Al6N2P2SbAs [P1]; DFT (r2SCAN); a-axis length 6.348 angstrom; b 6.351 angstrom; cell length c 6.458 angstrom; mass per unit volume 3.468 g/cm3; mean NN distance 2.098 angstrom
Fe6Ir2RhAu3 [#12]; DFT (PBEsol); magnetization M 1.6 μ_B/atom
AlB2P2As [#44]; hybrid DFT (HSE06); a-axis length 3.413 angstrom; b 3.437 angstrom; cell length c 15.22 angstrom; mass per unit volume 3.450 g/cm3; mean NN distance 2.079 angstrom; shortest B nearest-neighbour distance 2.021 angstrom
ordered Mg0.25Zn0.75S [#115], lattice fixed to that of CdZn3S4; GW (G0W0@r²SCAN); calculated minimum direct energy gap 3.787 eV; vs measured: Mg0.25Zn0.75S (alloy, P63mc): band gap = 3.95 eV (film, 300 K, optical transmission)
TaPd2Ni [#123], -3.6% biaxial strain parallel to (001); hybrid DFT (HSE06) (remark: without LO-TO splitting); highest optical phonon frequency at Γ 266 cm⁻¹
MgZn3Ge2O8 [#8]; DFT (PBEsol); mean atomic volume 10 Å^3/atom
ordered Mo0.75W0.25N [#187]; DFT (PBEsol) (remark: without LO-TO splitting); highest optical phonon frequency at Γ 597 cm⁻¹
SnGe12Si3 [P3m1]; rVV10 (remark: doubtful: it includes the strain energy of another functional's geometry); formation energy 0.1 eV atom⁻¹